Calculated properties

According to GGA-PBEsol, the (110) face of ordered In0.5Al0.5N (I-42d) (film 8.3 angstroms in thickness) has a valence band maximum below the vacuum level of 5.3 eV.

According to GGA-PBE, O_N in zinc blende GaN (1 of 16 replaced) (remark: doubtful) has a substitutional energy of -1.1 eV.

According to r²SCAN, rock-salt ZrN (Fm-3m) has a compression modulus of 264 GPa. In the lab, it shows a bulk modulus of 216 GPa (single crystal, from measured single-crystal elastic constants).

According to GGA-PBE, the (010) face of ordered In0.6Ga0.4As (Cm) (film 8.5 angstroms in thickness) has a valence band maximum below the vacuum level of 4.9 eV.

At the HSE level, the (10-10) surface of KSnAs (P63mc) (3.6 Å film) shows a computed band gap of 1.1 eV. Experiment gives bulk KSnAs (P63mc) an optical gap of 0.65 eV (from a Tauc plot for an indirect gap, at an unstated temperature, by diffuse reflectance).

According to r²SCAN, the (010) face of CoNiCu (Imm2) (film 8.8 angstroms in thickness) has a DOS near E_F (about ±0.2 eV) of 0.795 states/eV per atom, a spin polarization near E_F of -66.34 % and a highest spin moment of any atom of 2.038 Bohr magnetons.

At the revTPSS level, Ta substituting for Nb in TiNbCo6 (P4/mmm) (1 in 4) (remark: doubtful: it includes the strain energy of another functional's geometry) shows a substitutional energy of -0.4 eV.

At the GGA-PBE level, ordered In0.25Ga0.75P0.5As0.5 (Fmm2) shows a mean atomic volume of 24 Å³/atom.

According to SevenNet-0 (machine-learned potential), the (100) face of NiAl (C2/m) (film 16.0 angstroms in thickness) has a surface energy γ of 1.9 J/m^2.

According to vdW-DF-C09, Li4Sr3PbN4 (I-42m) has a harmonic average of the effective mass of holes over crystal directions of 2.243 mₑ.

At the revPBE level, the (010) face of ordered Cd0.5Zn0.5O (Pmc21) (film 18.0 angstroms in thickness) shows a valence band maximum below the vacuum level of 5.4 eV.

At the PBE+D3(BJ) level, Si_Ge in BaHgGeSe4 (Ama2) (1 of 4 replaced) shows a computed largest eigenvalue gap in the neighborhood of the Fermi level of 1.581 eV and a computed HOMO-LUMO energy gap ΔE_HL of 1.581 eV. Measurements on undoped BaHgGeSe4 (orthorhombic, Ama2) find a band gap of 2.49 eV.

According to GGA-PBE, NaCl-type BaS has a mean atomic volume of 33 Å³/atom. Experiment gives BaS (Fm-3m) a volume of 32.58 Å³/atom (diffraction).

According to GGA-PBE, Ta_Ti in Ti2CSn MAX phase (P63/mmc) (x_Ta = 6.25%) has a DOS near E_F (about ±0.4 eV) of 0.521 states/eV per atom.

At the HSE level, ordered Mg0.5Cd0.5ClBr (Cm) shows a computed band gap of 4.6 eV.

At the GGA-PBE level, the (100) surface of PdNiGe2 (Pmn21) (3.5 Å film) shows a work function of 4.8 eV.

At the DFT-LDA level, the (11-20) face of Ti2CN (R-3m) (film 4.5 angstroms in thickness) shows a work function of 4.1 eV.

According to HSE06@PBE, the (10-10) face of hexagonal ZnTe (P63mc) (film 7.5 angstroms in thickness) has a computed direct band gap of 2.543 eV. As measured, ZnTe (P63mc) has a band gap of 2.3 eV (nanostructure, micro-photoluminescence of single nanowires at room temperature).

According to GFN1-xTB (tight binding), HfGeSi4N8 (P1) has a compression modulus of 174 GPa.

According to r²SCAN+rVV10, SnPb3Te4 (Pm-3m) (remark: doubtful: the gap is so narrow that the bands may be inverted) has a harmonic average of the effective mass of holes over crystal directions of 0.029 mₑ.

At the SevenNet-l3i5 (machine-learned potential) level, v_Ga (q = 0) in ordered Mo3Ga0.5Al0.5 (Pm-3) (32-atom cell, μ_i = μ_i(pure element)) shows a formation energy of 3.2 eV.

At the vdW-DF-C09 level, v_Co (q = 0) in gamma-Co2SiO4 (cell size N_atoms = 28) shows a DOS near E_F (about ±0.4 eV) of 0.704 states/eV per atom, a spin polarization near E_F of -82.01 %, a total spin moment per cell of 22.95 Bohr magnetons and a highest spin moment of any atom of 2.725 Bohr magnetons.

According to GGA-PBE, the (10-10) surface of ZnNiTe2 (P-3m1) (3.7 Å film) has a DOS near E_F (about ±0.2 eV) of 0.468 states/eV per atom.

At the GGA-PBE level, YS (Immm) shows a computed band gap of 0.0 eV. Measurements on YS (Fm-3m) find a band gap of 0 eV (a metal, no gap).